compound & symmetry & system & method & remark & result & expt. \\
\hline
PbSn & R-3m & initial structure: R3m & WC & doubtful & near-Fermi-level density of states (DOS, window half-width ≈ 0.2 eV) 0.510 states/eV per atom; mean Fermi velocity ⟨v_F⟩ 15.17 10⁵ m/s & - \\
TaVS5 & I4mm & P = 4.5 GPa & rev-vdW-DF2 & - & near-Fermi-level density of states (DOS, window half-width ≈ 0.2 eV) 0.526 states/eV per atom & - \\
MoOF2 & P4/mmm & P = 3 GPa & revPBE & - & near-Fermi-level density of states (DOS, window half-width ≈ 0.2 eV) 0.697 states/eV per atom; mean Fermi velocity ⟨v_F⟩ 4.056 10⁵ m/s & - \\
AuAgSn3 & C2 & [001], [010] shear strain component = +2.4% & WC & - & near-Fermi-level density of states (DOS, window half-width ≈ 0.2 eV) 0.378 states/eV per atom; E_strained − E_unstrained 0.604 meV per atom; τ_shear 0.350 GPa & - \\
B20 MnSi & - & - & r²SCAN+rVV10 & - & near-Fermi-level density of states (DOS, window half-width ≈ 0.2 eV) 0.408 states/eV per atom; spin polarization near E_F -1.38 %; largest local spin magnetic moment μ_spin 2.139 Bohr magnetons & ordered moment 0.4 μB (cubic B20, for Mn, 0 K) \\
PtCo3Si4 & Amm2 & - & PBEsol & - & near-Fermi-level density of states (DOS, window half-width ≈ 0.2 eV) 0.588 states/eV per atom; spin polarization near E_F -29.91 %; largest local spin magnetic moment μ_spin 0.447 Bohr magnetons & - \\
TiNb2N3 & P-3m1 & - & PBE & doubtful: the k-mesh, or the interpolation on it, may be too coarse & near-Fermi-level density of states (DOS, window half-width ≈ 0.2 eV) 0.467 states/eV per atom & - \\
Ge7Sn & Amm2 & - & r2SCAN & doubtful & near-Fermi-level density of states (DOS, window half-width ≈ 0.2 eV) 0.018 states/eV per atom & - \\
LaTiAl4 & P6/mmm & +3% axial strain in the [11-20] direction & PBEsol & - & near-Fermi-level density of states (DOS, window half-width ≈ 0.2 eV) 0.649 states/eV per atom; E_strained − E_unstrained 7.394 meV per atom; applied uniaxial stress (σ > 0 for tension) 3.942 GPa & - \\
rock salt HfN & - & P = 4 GPa & PBE & - & near-Fermi-level density of states (DOS, window half-width ≈ 0.2 eV) 0.301 states/eV per atom; mean Fermi velocity ⟨v_F⟩ 11.06 10⁵ m/s & - \\
PtNi2 & Immm & - & rSCAN & - & near-Fermi-level density of states (DOS, window half-width ≈ 0.2 eV) 1.258 states/eV per atom; mean Fermi velocity ⟨v_F⟩ 3.019 10⁵ m/s; spin polarization near E_F -76.94 %; largest local spin magnetic moment μ_spin 0.861 Bohr magnetons & - \\
PtNiSi2 & Pmn21 & (100) in-plane biaxial strain of +1.6% & AM05 & - & near-Fermi-level density of states (DOS, window half-width ≈ 0.2 eV) 0.300 states/eV per atom; E_strained − E_unstrained 4.387 meV per atom; mean in-plane normal stress in the tension-positive convention 2.895 GPa & - \\
V2CO & R-3m & (0001) in-plane biaxial strain of -1.5% & PBE & - & near-Fermi-level density of states (DOS, window half-width ≈ 0.2 eV) 0.550 states/eV per atom; mean Fermi velocity ⟨v_F⟩ 3.902 10⁵ m/s; E_strained − E_unstrained 6.379 meV per atom; mean in-plane normal stress in the tension-positive convention -7.504 GPa & - \\
Ga2BiCl & P-6m2 & - & optB88-vdW & - & near-Fermi-level density of states (DOS, window half-width ≈ 0.2 eV) 0.274 states/eV per atom & - \\
Sr2PbNbO6 & P4mm & - & r2SCAN & - & near-Fermi-level density of states (DOS, window half-width ≈ 0.2 eV) 0.120 states/eV per atom; energy relative to the P4/mmm phase -18.38 meV per atom & - \\
Hf2TiCN2 & P3m1 & - & PW91 & - & near-Fermi-level density of states (DOS, window half-width ≈ 0.2 eV) 0.308 states/eV per atom & - \\